[SevenNet-l3i5+D3(BJ) (machine-learned potential)] SnPbBa2O6 in Fm-3m: shear modulus (Hill average) = 76.48 GPa, Young's modulus (Hill average) = 192.1 GPa, elastic constant C11 = 245.8 GPa, elastic constant C12 = 73.81 GPa, elastic constant C44 = 70.71 GPa, Poisson's ratio (Hill average) = 0.256
[rev-vdW-DF2] h-BN in P6_3/mmc, uniaxial strain ε = +2% along [11-20]: lattice constant a = 2.517 Å, lattice constant c = 6.574 Å, density = 2.258 g/cm³, mean distance to the nearest neighbour = 1.451 Å, shortest distance from B to its first shell of neighbours = 1.451 Å, longest distance from B to its first shell of neighbours = 1.468 Å [lab value: unstrained BN (hexagonal, P63/mmc): density 2.27 g/cm³ (theoretical density); unstrained BN (hexagonal, graphite type, P63/mmc): a = 2.51, c = 6.69 Å (298 K)]
[GGA-PBE] cristobalite-type BPO4 in I-4 (remark: without LO-TO splitting): top optical phonon = 1090 cm⁻¹
[LDA] stishovite (SiO2) (remark: doubtful: it includes the strain energy of another functional's geometry): energy of formation = -3.14 eV per atom [lab value: formation enthalpy -874.4 kJ/mol (stishovite, 298 K)]
[GGA-PBE] SnInAg in F-43m (remark: without LO-TO splitting): top optical phonon = 118 cm⁻¹
[r²SCAN] GaInAg2Se4 in I-4: bulk modulus = 54 GPa
[PBE+D3(BJ)] HfPtSSe3 in P3m1, +3% shear strain between [11-20] and [0001]: mean distance to the nearest neighbour = 2.548 Å, shortest distance from Se to its first shell of neighbours = 2.505 Å, longest distance from Se to its first shell of neighbours = 2.683 Å
[SCAN] CaF2-type CoSi2: volume = 12.4 Å³ per atom [lab value: volume 12.87 Å³/atom (diffraction)]
[GGA-PBE] TaScBa2O6 in Amm2: lattice constant a = 8.393 Å, lattice constant b = 5.876 Å, lattice constant c = 5.888 Å, density = 6.822 g/cm³, mean distance to the nearest neighbour = 2.167 Å
[PET-OMat-S (machine-learned potential)] Cd3Hg3S5Se in Cm: energy of formation = -0.39 eV per atom
[MACE-MPA-0 (machine-learned potential)] GaInMgO4 in Imma: energy of formation = -2.13 eV per atom
[r²SCAN] B1 InP: density of states within about 0.2 eV of the Fermi level = 0.495 states/eV per atom, mean Fermi velocity = 7.051 10⁵ m/s, energy relative to the zinc blende structure = 274.0 meV/atom